AlB2-type scandium diboride | DFT (LDA) | volume per atom: 10 A^3/atom; vs observed: volume = 10.08 Å³/atom (diffraction)
ordered Mg<sub>0.8</sub>Zn<sub>0.2</sub>O in Immm | WC (remark: doubtful: it includes the strain energy of another functional's geometry) | formation energy from the elements: -2.5 eV/atom
PtPdCd in C2/m | DFT-r2SCAN | DOS within ~0.2 eV of E<sub>F</sub>: 0.481 states/eV per atom
ordered MgGeP<sub>0.5</sub>Sb<sub>1.5</sub> in C2 | PBEsol+D3(BJ) | hole effective mass m<sub>h</sub>* harmonically averaged over directions: 0.112 m₀
Ag10PtAu in Fmmm, -1.5% biaxial strain in the (100) plane | DFT-r2SCAN | volume per atom: 17 A^3/atom
Cd<sub>4</sub>Hg<sub>2</sub>S<sub>3</sub>TeSe<sub>2</sub> in Cm, -2.4% biaxial strain parallel to (001) | HISS | calculated minimum direct band gap: 0.960 eV | energy relative to the unstrained structure: 9.603 meV atom⁻¹ | average in-plane stress (tensile positive): -2.337 GPa
SrCoS<sub>2</sub>O<sub>8</sub> in C2/m | DFT-HSE06 | formation energy from the elements: -1.9 eV/atom
ordered SbSe<sub>0.5</sub>S<sub>1.5</sub> in Cm | PET-MAD-S 1.6+D3(BJ) (machine-learned potential) | volume per atom: 26 A^3/atom
CaMgBiH in P4/nmm | SevenNet-l3i5 (machine-learned potential) | elastic modulus C<sub>44</sub>: 5.34 GPa | Poisson's ratio (Voigt–Reuss–Hill average): 0.374 | v<sub>L</sub> (polycrystal): 2.975 km s⁻¹ | aggregate shear-wave velocity V<sub>S</sub>: 1.334 km s⁻¹ | Debye temperature from elastic constants: 158.0 K
Rb<sub>2</sub>PdF<sub>2</sub>Cl<sub>2</sub> in Pmm2 | DFT-r2SCAN (remark: doubtful) | hole effective mass m<sub>h</sub>* harmonically averaged over directions: 2.334 m₀
Ti<sub>4</sub>Pt<sub>4</sub>Pb<sub>3</sub>Si in Pmm2 | PET-OMat-S (machine-learned potential) | bulk elastic modulus: 135 GPa
Cu<sub>6</sub>ZnGa in P-6m2 | r²SCAN+SOC | formation energy from the elements: -0.1 eV/atom
CrMn<sub>2</sub>Ni in Fm-3m | MEAM (force field) | volume per atom: 12 A^3/atom
SrNiSeO<sub>6</sub> in P312 | DFT (LDA) (remark: doubtful) | orientationally averaged electronic relative permittivity ε<sub>r</sub>,∞: 5.827 | mean long-wavelength refractive index: 2.414
Nb<sub>2</sub>MoPt in Immm | DFT-PBEsol | calculated energy gap: 0.0 eV
TaIr in P4/mmm | DFT-HSE06 | volume per atom: 16 A^3/atom; vs observed: TaIr (Pmma): volume = 15.47 Å³/atom (diffraction)
Cu<sub>3</sub>PSe<sub>4</sub> (copper selenophosphate) in P-43m | SevenNet-l3i5 (machine-learned potential) | volume per atom: 21 A^3/atom; vs observed: Cu3PSe4 (Pmn21): volume = 20.45 Å³/atom (diffraction)
WRuCu<sub>2</sub> in Ama2 | r²SCAN+D3(BJ)-ATM | formation energy from the elements: 0.2 eV/atom
ordered Ba<sub>0.25</sub>Sr<sub>0.75</sub>IBr in Pm | r²SCANh (remark: doubtful: it includes the strain energy of another functional's geometry) | energy of mixing ΔE<sub>mix</sub> (reference states: BaIBr and SrIBr, both in space group Pnma): 3.821 meV atom⁻¹
Rb2ZnO2 in Ibam | DFT (LDA) | volume per atom: 18 A^3/atom; vs observed: Rb2ZnO2 (P21/c): volume = 21.15 Å³/atom (diffraction)
La<sub>3</sub>YIn<sub>2</sub>Se<sub>3</sub>S<sub>3</sub> in Cm | DFT (LDA) (remark: doubtful: it includes the strain energy of another functional's geometry) | formation energy from the elements: -1.6 eV/atom
In<sub>2</sub>SbSe in P4/mmm | MS2 | DOS within ~0.2 eV of E<sub>F</sub>: 0.327 states/eV per atom
GaAl<sub>2</sub>As<sub>2</sub>Sb in P3m1 | DFT-HSE06 | elastic modulus C<sub>13</sub>: 32.71 GPa | elastic modulus C<sub>33</sub>: 136.5 GPa | elastic modulus C<sub>44</sub>: 35.38 GPa | Poisson's ratio (Voigt–Reuss–Hill average): 0.248 | empirically predicted hardness H<sub>V</sub>: 6.018 GPa | v<sub>L</sub> (polycrystal): 5.210 km s⁻¹
Rh<sub>3</sub>Pd<sub>3</sub>Zn<sub>3</sub>InGa<sub>2</sub> in Cmm2, at 8 GPa | HSEsol | DOS within ~0.4 eV of E<sub>F</sub>: 0.235 states/eV per atom
Ta5VCN2 in P3m1 | SCAN | volume per atom: 13 A^3/atom
ZnGa<sub>2</sub>GeN<sub>4</sub> in I-42m | PBEsol+D3(BJ) | calculated minimum direct band gap: 1.700 eV; vs observed: ZnGa2GeN4 (alloy, P63mc): band gap = 3.02 eV
RhPdAs in P4/nmm | SOGGA11 (remark: without LO-TO splitting) | highest phonon wavenumber at q = 0 (without LO–TO splitting): 282 cm⁻¹
HfZrLi2 in P4mm | DFT-PBEsol | lowest zone-centre optic mode frequency (negative when imaginary): 126.9 cm⁻¹
Sc4N2SbTe in P-6m2 | SevenNet-0 (machine-learned potential) | modulus of rigidity (Hill average): 47.53 GPa | E<sub>VRH</sub>: 124.2 GPa | elastic modulus C<sub>11</sub>: 171.1 GPa | elastic modulus C<sub>12</sub>: 87.14 GPa | elastic modulus C<sub>13</sub>: 71.00 GPa | elastic modulus C<sub>33</sub>: 166.8 GPa
YPd<sub>2</sub>Al in P6<sub>3</sub>/mmc, strained +2.25% in shear between [11-20] and [1-100] | OFR2 | DOS within ~0.2 eV of E<sub>F</sub>: 0.568 states/eV per atom | energy relative to the unstrained structure: 1.055 meV atom⁻¹ | τ<sub>shear</sub>: 0.832 GPa
MgLa2Ga3 in P4/mmm | PET-OMat-S (machine-learned potential) | elastic modulus C<sub>44</sub>: 40.02 GPa | Poisson's ratio (Voigt–Reuss–Hill average): 0.281
La<sub>3</sub>AuGa<sub>2</sub> in P4/mmm | vdW-DF2 | formation energy from the elements: -0.7 eV/atom